Within r2SCAN+rVV10, titanium-site germanium in tetragonal Sn<sub>2</sub>TiO<sub>4</sub> (P4<sub>2</sub>/mbc, tetragonal) (1 in every 4 substituted) is found to have a substitution energy of 4.79 eV. hexagonal Ca<sub>3</sub>NiAl<sub>3</sub>Si<sub>2</sub> (P-62m, hexagonal) was studied in PBEsol (remark: doubtful), where its DOS within ~0.2 eV of E<sub>F</sub> equals 0.456 states/eV per atom. A neutral sulfur-on-arsenic antisite defect (site 1 of 2) in rhombohedral Y<sub>8</sub>SiAs<sub>4</sub>S<sub>3</sub> (R-3m, rhombohedral) (32-atom supercell, elemental reference states) was studied in WC (remark: doubtful: it includes the strain energy of another functional's geometry), where its defect formation enthalpy ΔH<sub>f</sub> equals -1.17 eV. Ruthenium-site cobalt (next to 8 Al, 2 Ni and 4 Ru) in tetragonal Ru<sub>5</sub>Ni<sub>2</sub>Al<sub>7</sub> (P4/mmm, tetragonal) (20% Co substitution) was studied in PBEsol, where its DOS within ~0.4 eV of E<sub>F</sub> equals 0.587 states/eV per atom, its spin polarization around the Fermi energy equals 1.48 %, its net μ<sub>spin</sub> per cell equals 0.276 μB and its highest spin magnetic moment among all atomic sites equals 0.349 μB. The (10-10) surface of ScTiNi (P-62m) (9.1 Å film) was studied in HSE06, where its DOS within ~0.2 eV of E<sub>F</sub> equals 0.676 states/eV per atom. Within vdW-DF2, a neutral Se-on-In antisite (site 7 of 8) in a sheet of In8Te2Se3S3 (32-atom cell) is found to have a net μ<sub>spin</sub> per cell of 1 μB and a highest spin magnetic moment among all atomic sites of 0.393 μB. Within PET-OMat-S+D3(BJ) (machine-learned potential), neutral hydrogen in an interstitial position in orthorhombic Ga<sub>2</sub>Al<sub>3</sub>As<sub>4</sub>Sb (Imm2, orthorhombic) (30-atom supercell, elemental reference states) is found to have a defect formation enthalpy ΔH<sub>f</sub> of 1.29 eV. Germanium-site manganese in tetragonal Hf<sub>3</sub>Ge<sub>2</sub> (P4/mbm, tetragonal) (1 in every 12 substituted) was studied in PBEsol, where its substitution energy equals 2.23 eV. Within HSE06, the (100) surface of In2AlN3 (I-4m2) (8.4 Å film) is found to have a surface energy σ of 1.68 J m⁻². Within SCAN+rVV10, a (001) slab of alpha-cristobalite SiO<sub>2</sub> (t<sub>film</sub> = 8.8 Å) is found to have a theoretical band-gap energy of 4.17 eV. Experimentally, bulk SiO2 (phase not stated) has a band gap of 9.0 eV (indirect). hexagonal ScTe (P6<sub>3</sub>/mmc, hexagonal) was studied in r²SCAN, where its unit-cell edge length a equals 4.130 Å and its length of lattice vector c equals 13.77 Å. As measured, it has a = 4.097, c = 13.602 Å (293 K, diffraction). Germanium-site carbon in monoclinic Cu<sub>2</sub>GeTe<sub>3</sub> (Cm, monoclinic) (1 in every 5 substituted) was studied in HSE06, where its DOS within ~0.4 eV of E<sub>F</sub> equals 0.157 states/eV per atom. AgCuCdSiS4 (I-4) was studied in r²SCAN, where its unit-cell edge length a equals 5.555 Å and its length of lattice vector c equals 10.66 Å. Within PBEsol, a neutral cobalt-on-iridium antisite defect in monoclinic IrCo<sub>3</sub>Ni<sub>4</sub> (C2/m, monoclinic) (supercell size: 32 atoms) is found to have a DOS within ~0.4 eV of E<sub>F</sub> of 1.231 states/eV per atom, a spin polarization around the Fermi energy of -53.23 %, a net μ<sub>spin</sub> per cell of 33.29 μB and a highest spin magnetic moment among all atomic sites of 1.744 μB. A neutral Al vacancy (site 1 of 5) in Al5NAs4 (Cm) (30-atom cell) was studied in r²SCAN, where its average outward displacement of the defect's nearest neighbors equals -0.179 Å and its maximum host-atom displacement Δr<sub>max</sub> equals 0.262 Å. Within LDA, a (11-20) slab of rhombohedral CaSn<sub>2</sub> (R-3m, rhombohedral) (t<sub>film</sub> = 4.4 Å) (remark: doubtful: it includes the strain energy of another functional's geometry) is found to have a surface energy σ of 0.79 J m⁻². A (110) slab of orthorhombic Ga<sub>3</sub>N<sub>2</sub>P (Cmc2<sub>1</sub>, orthorhombic) (t<sub>film</sub> = 10.2 Å) was studied in HSE06, where its mean distance to the closest neighbouring atom equals 1.990 Å, its z<sub>max</sub> − z<sub>min</sub> of the slab's atomic positions equals 9.173 Å and its minimum atomic pair distance r<sub>min</sub> equals 1.845 Å. A neutral O vacancy (next to 6 Zn) in Mg3Zn4O7 (C2/m) (28-atom cell) was studied in LDA, where its theoretical largest energy gap near the Fermi level equals 1.498 eV and its theoretical HOMO-LUMO gap equals 1.498 eV. orthorhombic SrPdTe (Fdd2, orthorhombic) was studied in r²SCAN, where its mean atomic volume equals 27.3 Å3/atom. Within r²SCAN, monoclinic YSc<sub>4</sub>In<sub>3</sub>N<sub>8</sub> (Pm, monoclinic) is found to have a unit-cell edge length a of 5.655 Å, a b-axis lattice constant of 3.269 Å and a length of lattice vector c of 10.77 Å. Neutral hydrogen in an interstitial position in hexagonal Ta<sub>2</sub>V<sub>3</sub>Sn (P6<sub>3</sub>/mmc, hexagonal) (36-atom supercell, elemental reference states) was studied in HSE06 (remark: doubtful: it includes the strain energy of another functional's geometry), where its defect formation enthalpy ΔH<sub>f</sub> equals -0.94 eV. Within AM05, monoclinic CaMg<sub>5</sub>AlIn (C2/c, monoclinic) (remark: doubtful) is found to have a DOS within ~0.4 eV of E<sub>F</sub> of 0.360 states/eV per atom. Within r²SCAN, a neutral oxygen monovacancy (site 5 of 9) in trigonal La<sub>2</sub>Y<sub>3</sub>LuO<sub>9</sub> (P3m1, trigonal) (supercell size: 45 atoms) is found to have an average outward displacement of the defect's nearest neighbors of -0.003 Å and a maximum host-atom displacement Δr<sub>max</sub> of 0.060 Å. A neutral Ta interstitial in TaCl4 (C2/m) (40-atom cell) was studied in HISS, where its theoretical largest energy gap near the Fermi level equals 0.920 eV, its net μ<sub>spin</sub> per cell equals 1 μB and its highest spin magnetic moment among all atomic sites equals 0.233 μB.